{"compound": "Bi₃Y₂SbO₈Br₂", "space_group": "I4mm", "method": "PBEsol", "harmonic mean of the directional hole effective masses [m_e]": 0.998, "Γ-point frequency of the computational cell's topmost phonon branch [cm^-1]": 561.0, "energy relative to the composition-weighted average of YBi₂O₄Br and YSb₂O₄Br in their P4/mmm forms [meV/atom]": -6.984}
{"compound": "BaSrTi2O6", "space_group": "I4mm", "method": "MACE-MPA-0 (machine-learned potential)", "volume per atom [Å3/atom]": 12.9}
{"compound": "Al₄VNbSc₂Sb₄", "space_group": "C222", "method": "LDA", "theoretical band-gap energy [eV]": 0.00}
{"compound": "metallic silver(101̄1) surface", "space_group": "R3̄m", "system": "d_slab = 9.8 Å", "method": "LDA", "DOS near EF (about ±0.2 eV) [states/eV per atom]": 0.280}
{"compound": "LiMgZnMn3O8", "space_group": "R3m", "method": "PBEsol", "volume per atom [Å3/atom]": 9.8}
{"compound": "magnesium metastannate", "space_group": "C2/m", "method": "PBEsol", "volume per atom [Å3/atom]": 12.3}
{"compound": "CuAu I", "system": "Ag_Cu center, on 1 of 16 sublattice sites", "method": "PBE", "a-axis lattice constant [Å]": 2.890, "c [Å]": 3.682, "average distance from the dopant site to its 12 nearest neighbors [Å]": 2.839, "ΔV_atom/V_atom [%]": 1.282}
{"compound": "magnesium telluride", "space_group": "Cmc2₁", "system": "P_Te center, 1-in-16 doping, with +1.5% equibiaxial strain parallel to (101̄0)", "method": "PBE", "remark": "doubtful: the moment doesn't fit the electron count, so bands are partly filled on this k-mesh", "net spin magnetisation per cell [μB]": 0.746, "largest atomic spin magnetic moment [μB]": 0.152}
{"compound": "In₃PAs₂(112̄0) surface", "space_group": "P3m1", "system": "d_slab = 4.2 Å", "method": "r²SCAN", "theoretical band-gap energy [eV]": 1.87, "experimental value": "bulk In3PAs2 (alloy, F-43m): band gap = 0.7 eV (0 K, transmission edge and photoluminescence)"}
{"compound": "tin(II) oxide", "space_group": "Pmn2₁", "system": "two-dimensional structure, layer number N = 1", "method": "GLLB-SC", "remark": "doubtful", "electron band mass [m_e]": 0.66}
{"compound": "PdNi₃Ge₂Si₂", "space_group": "Pm", "method": "PBEsol", "volume per atom [Å3/atom]": 13.2}
{"compound": "Ta", "system": "(001) film, about 13 Å thick, with Fe for the outermost Ta", "method": "PBEsol", "average nearest-neighbor distance [Å]": 2.689, "thickness between the outermost atoms [Å]": 10.45, "nearest-neighbor distance between a substituted site and the rest of the film [Å]": 2.565}
{"compound": "ordered Hf₀.₇₅Zr₀.₂₅S₁.₅Se₀.₅", "space_group": "Cm", "system": "S_Se[0] center (site 2 of 2), relative to the pure elements, supercell of 24 atoms", "method": "PET-MAD-S 1.6+D3(BJ) (machine-learned potential)", "energy of formation [eV]": -0.54}
{"compound": "Al₄ZnCu(100) surface", "space_group": "I422", "system": "d_slab = 6.2 Å", "method": "AM05", "DOS near EF (about ±0.2 eV) [states/eV per atom]": 0.268}
{"compound": "PtLi₂Sb(110) surface", "space_group": "F4̄3m", "system": "d_slab = 13.5 Å", "method": "PBE", "average nearest-neighbor distance [Å]": 2.658, "film thickness t from the outermost nuclear positions [Å]": 11.87, "separation of the closest pair of atoms [Å]": 2.556}
{"compound": "ordered Ge₀.₅Sn₀.₅S₀.₅Se₀.₅(112̄0) surface", "space_group": "R3m", "system": "d_slab = 6.0 Å", "method": "HSE06@PBE", "theoretical band-gap energy [eV]": 0.82}